Calculated properties

Compound & Space group & Method & Remark & Result & expt. \\
\hline
As$_2$BaO$_8$V & P2$_1$/c, monoclinic & HSE & - & theoretical E$_g$^dir 4.17 eV & - \\
K$_2$O$_4$W & C2/m, monoclinic & HSE & - & theoretical E$_g$^dir 6.40 eV; theoretical E$_g$ (with SOC) 6.20 eV; theoretical SOC-corrected minimum direct gap 6.40 eV & - \\
PSe & P2$_1$/c, monoclinic & HSE & - & theoretical E$_g$^dir 2.97 eV; theoretical E$_g$ (with SOC) 2.88 eV & - \\
NaCl2F8 & C2/c & HSE & - & theoretical E$_g$^dir 1.29 eV & - \\
Cs2NaTbF6 & Fm-3m & HSE & 4f levels left out & theoretical E$_g$^dir 9.22 eV & - \\
Ca$_2$H$_7$Rb$_3$ & I4/mmm, tetragonal & r²SCAN & - & theoretical E$_g$^dir 3.70 eV & - \\
CoNiO$_6$Pr$_2$ & R-3, rhombohedral & HSE & 4f levels left out & theoretical E$_g$^dir 1.91 eV & - \\
ThPuO4 & R-3m & HSE & - & theoretical E$_g$^dir 3.30 eV & - \\
Ba2CaSnS4 & P2/m & HSE & - & theoretical E$_g$^dir 2.53 eV; theoretical E$_g$ (with SOC) 2.13 eV; theoretical SOC-corrected minimum direct gap 2.50 eV & - \\
BeSe$_2$Zn & P3m1, trigonal & HSE & - & theoretical E$_g$^dir 3.37 eV; theoretical E$_g$ (with SOC) 3.22 eV; theoretical SOC-corrected minimum direct gap 3.22 eV & - \\
BaVO2(AsO4) & P21/c & HSE & - & theoretical E$_g$^dir 4.31 eV; theoretical E$_g$ (with SOC) 4.28 eV & - \\
Al$_2$MgO$_6$Te & C2/c, monoclinic & r²SCAN & - & theoretical E$_g$^dir 3.77 eV; theoretical E$_g$ (with SOC) 3.67 eV & - \\
alpha-N & Pa-3, cubic & HSE & - & theoretical E$_g$^dir 9.68 eV; theoretical E$_g$ (with SOC) 9.65 eV & N2 (Pa-3): optical gap = 8.5 eV (film, 6 K, VUV absorption) \\
La$_2$NiO$_6$Sn & P2$_1$/c, monoclinic & HSE & - & theoretical E$_g$^dir 4.76 eV; theoretical E$_g$ (with SOC) 4.76 eV & - \\
K$_2$MgO$_4$Pb & P2/m, monoclinic & HSE & - & theoretical E$_g$^dir 3.10 eV; theoretical E$_g$ (with SOC) 2.76 eV; theoretical SOC-corrected minimum direct gap 3.10 eV & - \\
CaLaO$_6$SbSr & Pc, monoclinic & HSE & - & theoretical E$_g$^dir 5.90 eV; theoretical E$_g$ (with SOC) 5.72 eV; theoretical SOC-corrected minimum direct gap 5.91 eV & - \\
ZnMn3Nb2O9 & P3c1 & HSE & - & theoretical E$_g$^dir 3.23 eV & - \\
Ba$_6$NP$_3$ & R-3, rhombohedral & HSE & - & theoretical E$_g$^dir 1.45 eV; theoretical E$_g$ (with SOC) 1.35 eV & - \\
Cu$_2$GdO$_4$Sc & P-3m1, trigonal & r²SCAN & - & theoretical E$_g$^dir 2.66 eV & - \\
SrAs2S4 & Cc & HSE & - & theoretical E$_g$^dir 2.60 eV; theoretical E$_g$ (with SOC) 2.46 eV & - \\
Ag$_2$Se$_6$UY$_2$ & P-1, triclinic & r2SCAN+rVV10 & - & theoretical E$_g$^dir 0.79 eV; theoretical E$_g$ (with SOC) 0.67 eV & - \\
CaMnSiO4 & Cmcm & HSE & - & theoretical E$_g$^dir 4.79 eV & - \\
Li$_3$O$_4$W & P-1, triclinic & HSE & - & theoretical E$_g$^dir 2.11 eV; theoretical E$_g$ (with SOC) 1.99 eV & - \\
Ca$_3$S$_8$SnSr$_3$ & R-3m, rhombohedral & HSE & - & theoretical E$_g$^dir 2.09 eV; theoretical E$_g$ (with SOC) 2.05 eV; theoretical SOC-corrected minimum direct gap 2.05 eV & - \\